Calculated properties

Crystal  Space group  Case  measured  Theory  Result
(101)-oriented CuHfGeSi surface  P4/nmm  10.3 Å thick layer  -  SevenNet-0 (machine-learned potential)  surface energy 1.3 J/m²
YPd2Zn5  C2/m  -  -  N12  density of states within about 0.4 eV of the Fermi level 0.432 states/eV per atom
Au6Ca2Sb  -  film, in (10-10) orientation,, slab thickness of about 11 Å, surface indexed in the ordered cell  -  r2SCAN meta-GGA  density of states within about 0.2 eV of the Fermi level 0.331 states/eV per atom
ScBa2SbO6  Fm-3m  substitutional Bi on the Sb site, 1 of 4 replaced  undoped ScBa2SbO6 (Fm-3m): band gap 4.2 eV (powder, diffuse reflectance)  HISS  calculated widest gap near the Fermi level 4.310 eV; calculated gap between filled and empty levels 4.310 eV